GeCPb₆ (Cm) / LAK / DOS near EF (about ±0.2 eV) 0.405 states/eV per atom
WMo₃S₆Te₂ (Imm2), +3% biaxial strain in the (010) plane / PET-OMAD-S+D3(BJ) (machine-learned potential) / volume 19.0 Å3/atom
InGa₂Al₃N₆ (P3m1), -1% uniaxial strain along [0001] / DFT (PBEsol) / mean lateral strain ε_lat 0.232 %
Hf7V (P-6m2), +1% biaxial strain in the (0001) plane / DFT (PBEsol) (remark: doubtful) / volume 21.0 Å3/atom
Fe2Si3 (P-4c2), +1.5% uniaxial strain along [100], other dimensions held / DFT (PBEsol) / mean nearest-neighbour distance 2.207 angstrom / shortest Si–X distance (X in the first shell) 2.191 angstrom / distance from Si to its farthest first-shell neighbor 2.449 angstrom
VNbO₄ (Cmmm), spins ferromagnetic / DFT (r2SCAN) (remark: doubtful: it includes the strain energy of another functional's geometry) / formation enthalpy -2.76 eV/atom
Cu (Fm3̄m) / DFT (PBE) / DOS near EF (about ±0.2 eV) 0.309 states/eV per atom / mean carrier speed at the Fermi energy 10.77 10⁵ m/s / shear modulus (VRH average) 51.51 GPa / Young's modulus E in the Hill approximation 138.0 GPa / Poisson's ratio (Voigt–Reuss–Hill average) 0.340 / longitudinal wave speed cL in a polycrystal 4.925 km/s; vs measured: shear modulus 44 GPa (fcc), Young's modulus 129.8 GPa (isotropic), Poisson's ratio 0.34 (fcc, 298 K), longitudinal speed of sound 5 km/s (298 K)
Mg2Ti3O8 (P63mc), on the lattice of Mg2Zr3O8 / r2SCAN+rVV10 / effective mass of electrons 3.19 m0
VTa (Cmmm) / DFT (PBE) / calculated density 11.98 g/cm³ / mean nearest-neighbour distance 2.703 angstrom / cell parameter a 3.213 angstrom / b lattice parameter 4.602 angstrom / c-axis length 4.348 angstrom / ⟨dNN⟩ (V site, 12-fold coordination) 2.892 angstrom
cubic perovskite BaZrO₃, at 3 GPa / hybrid DFT (HSE06) / calculated VBM–CBM gap 4.72 eV; vs measured: BaZrO3 (perovskite, Pm-3m) at ambient pressure: band gap 5.0 eV (powder, optical spectroscopy)
TiSiO₄ (Cmmm), -1% uniaxial strain along [001] / DFT (PBEsol) / volume 9.1 Å3/atom
Cd₂Mn₂SeTe₃ (Cm) / DFT (LDA) / highest spin moment of any atom 4.720 Bohr magnetons
MgCd₂HgTe₄ (Cm) / DFT (PBEsol) / ⟨dNN⟩ (Te site, 4-fold coordination) 2.809 angstrom
HgPBr (Cm), -1.5% biaxial strain in the (001) plane / PBE+D3(BJ) / DOS near EF (about ±0.2 eV) 0.144 states/eV per atom / strain energy per atom 4.168 meV per atom / direction-averaged in-plane stress σip (positive for tension) -1.592 GPa
InScSTe2, sheet / DFT (PBEsol) / formation enthalpy -0.88 eV/atom
ordered Hf₀.₅Ti₀.₅Mo (P2/m), at 4.5 GPa / DFT (PBEsol) / volume 16.2 Å3/atom